Computed values

Q: What does GGA-PBEsol give for the beta-AlLi (110) surface (6.7 Å film)?
A: The work function is 4.10 eV.

Q: What does r2SCAN meta-GGA give for the neutral $\mathrm{v_{V}}$ defect in VZrP (space group Pnma, No. 62) (24-atom cell)?
A: The density of states within about 0.4 eV of the Fermi level is 0.483 states/eV per atom.

Q: What does LAK give for the neutral $\mathrm{Ge_{Sn}}$ defect in SnSi$_{2}$Ge$_{3}$ (space group P3m1, No. 156) (24-atom cell)?
A: The density of states within about 0.4 eV of the Fermi level is 0.021 states/eV per atom.

Task: estimate the revPBE+D3(BJ) result for the neutral $\mathrm{V_{As}}$ defect in B8 AlAs (72-atom cell) (remark: doubtful).
Answer: density of states within about 0.4 eV of the Fermi level 0.172 states/eV per atom

Q: What does GGA-PBEsol give for the $\mathrm{Zn_{Ga}}$ defect (site 1 of 2) in AlGa$_{3}$P$_{4}$ (space group P$\bar{4}$m2, No. 115) (8.33% Zn)?
A: The lattice constant a is 3.837 Å, the lattice constant c is 10.94 Å, the mean distance from the doped site to its 4 nearest neighbours is 2.339 Å and the change in volume per atom is -0.241 %.

Task: estimate the optB88-vdW result for the (11-20) surface of NbSiC2 (space group R3m) (4.8 Å film) (remark: doubtful: it includes the strain energy of another functional's geometry).
Answer: surface energy 1.99 J/m2

Q: What does GGA-PBE give for the $\mathrm{Hg_{In}}$ defect (4-fold site) in In$_{2}$Ca$_{2}$O$_{5}$ (space group Ima2, No. 46) (1 in 8) (remark: doubtful: the moment doesn't fit the electron count, so bands are partly filled on this k-mesh)?
A: The net spin moment of the cell is 0.576 μB and the largest spin moment on one atom is 0.069 μB.

Task: estimate the GGA-PBEsol result for the (11-20) surface of Ga4AlN3P2 (space group R3m) (3.4 Å film).
Answer: electron affinity 3.44 eV

Task: estimate the GGA-PBEsol result for the neutral $\mathrm{V_{Pd}}$ defect in Bi$_{2}$Pd$_{3}$S$_{2}$ (space group R$\bar{3}$m, No. 166) (28-atom cell, from the pure elements).
Answer: formation energy 0.21 eV

Task: estimate the optB88-vdW result for the neutral $\mathrm{V_{S}}$ defect in WTaSSe$_{3}$ (space group P3m1, No. 156) (24-atom cell, from the pure elements).
Answer: formation energy 3.68 eV

Task: estimate the DFT-LDA result for the NiCoSi$_{4}$ (10$\bar{1}$0) surface (space group R$\bar{3}$m, No. 166) (4.4 Å film).
Answer: density of states within about 0.2 eV of the Fermi level 0.442 states/eV per atom

Q: What does GGA-PBE give for Mg$_{6}$SiSnGe (space group Imm2, No. 44)?
A: The lattice constant a is 4.624 Å, the lattice constant b is 6.534 Å, the lattice constant c is 13.82 Å, the density is 2.906 g/cm³, the mean distance to the nearest neighbour is 2.787 Å and the shortest distance between two atoms is 2.765 Å.

Q: What does HSE06@PBE give for the (100) surface of Al2GaPAs2 (space group Imm2) (4.0 Å film)?
A: The calculated smallest direct gap is 2.714 eV.

Task: estimate the DFT-LDA result for the neutral $\mathrm{V_{Mo}}$ defect (site 2 of 2) in δ-MoN (space group P6$_{3}$mc, No. 186) (32-atom cell).
Answer: density of states within about 0.4 eV of the Fermi level 0.425 states/eV per atom

Task: estimate the GGA-PBEsol result for MoWNb (space group P3m1, No. 156).
Answer: volume 16.1 Å³/atom

Q: What does PET-OMat-S+D3(BJ) (machine-learned potential) give for the $\mathrm{In_{Cd}}$ defect (next to 3 S and 1 Se) in Cd$_{2}$SSe (space group P3m1, No. 156) (1 in 18)?
A: The substitution energy is 0.41 eV.

Task: estimate the GGA-PBEsol result for a neutral As-on-In antisite (next to 4 As) in In2PAs (space group R3m) (32-atom cell, from the pure elements).
Answer: formation energy 1.57 eV

Q: What does GGA-PBE give for the Sn$_{2}$GeSeTe$_{2}$ (11$\bar{2}$0) surface (space group P3m1, No. 156) (8.7 Å film)?
A: The mean distance to the nearest neighbour is 2.803 Å, the distance between the film's outermost nuclei is 6.792 Å and the shortest distance between two atoms is 2.611 Å.

Q: What does GGA-PBE give for the $\mathrm{Pb_{Al}}$ defect in C15 Al$_{2}$Ca (space group Fd$\bar{3}$m, No. 227) (1 in 16)?
A: The substitution energy is 0.40 eV.

Q: What does PET-OMat-S (machine-learned potential) give for In$_{4}$AuMn (space group I422, No. 97)?
A: The volume is 21.6 Å³/atom.

Q: What does GGA-PBE give for the wurtzite InAs (11$\bar{2}$0) surface (space group P6$_{3}$mc, No. 186) (6.4 Å film)?
A: The ionization energy is 5.15 eV.
As measured, InAs (F-43m) has an ionisation energy of 5.31 eV (photothreshold).

Task: estimate the rSCAN result for the Au (001) surface (space group Fm$\bar{3}$m, No. 225) (8.3 Å film).
Answer: calculated band gap 0.00 eV
In experiments on bulk Au (Fm-3m), the band gap is 0 eV (a metal, no gap).

Q: What does GGA-PBEsol give for Zn substituting for In (site 1 of 3) in In3Ga2AlN6 (space group P3m1) (11.1% Zn)?
A: The lattice constant a is 3.313 Å, the lattice constant c is 16.40 Å, the mean distance from the doped site to its 4 nearest neighbours is 2.010 Å and the change in volume per atom is -1.822 %.

Task: estimate the DFT-LDA result for the D022 Al$_{3}$Ti (100) surface (3.8 Å film).
Answer: work function 4.43 eV